First-principles data

Calculations on LiRu7N2 in R3m with r2SCAN yield a mean atomic volume of 11.7 Å³/atom. Calculations on chalcopyrite BeSnP₂ with HSE06 yield a mean atomic volume of 19.7 Å³/atom. With r2SCANh, we obtain for Y₂Te₃ in Immm a mean atomic volume of 35.8 Å³/atom. With r2SCAN, we obtain for CdZnP4 in Pc a mean atomic volume of 21.4 Å³/atom. Calculations on BaIrO₃ in C2/c with r2SCAN yield a mean atomic volume of 13.7 Å³/atom. When BaIrO3 (Pm-3m) is measured, the volume is 13.79 Å³/atom (diffraction). Calculations on ScAl₇N₈ in Pm with r2SCAN yield a mean atomic volume of 10.9 Å³/atom. With r2SCAN+U, we obtain for Pt₁₃V₈O₄₂ in C2/m a mean atomic volume of 10.9 Å³/atom. Calculations on mazorite (Ba₃(PO₄)₂) with r2SCAN yield a mean atomic volume of 14.7 Å³/atom. When Ba3(PO4)2 (R-3m) is measured, the volume is 14.64 Å³/atom (diffraction). Calculations on DyAlO₃ in P6₃/mmc with r2SCAN yield a mean atomic volume of 11.8 Å³/atom. Calculations on NaBa₄Be₂Zr₂B₆O₁₈Cl₃ in P4₂nm with PBEsol yield a mean atomic volume of 14.5 Å³/atom. Calculations on RbIr₂B₂ in I4/mmm with r2SCAN yield a mean atomic volume of 19.3 Å³/atom. Calculations on NbMo₂TcGa₃Al₁₇ in P312 with r2SCAN yield a mean atomic volume of 15.2 Å³/atom. With r2SCAN+rVV10, we obtain for ZnSnO2 in Pca21 a mean atomic volume of 15.7 Å³/atom. Calculations on Be2AlSi3O5N3 in Pm with r2SCAN yield a mean atomic volume of 9.8 Å³/atom. With r2SCAN, we obtain for orthorhombic antiperovskite Sr₃SiO a mean atomic volume of 25.7 Å³/atom. As measured, Sr3SiO (Pnma) has a volume of 25.54 Å³/atom (diffraction). With HSE06, we obtain for B5As4P in I-4m2 a mean atomic volume of 13.2 Å³/atom.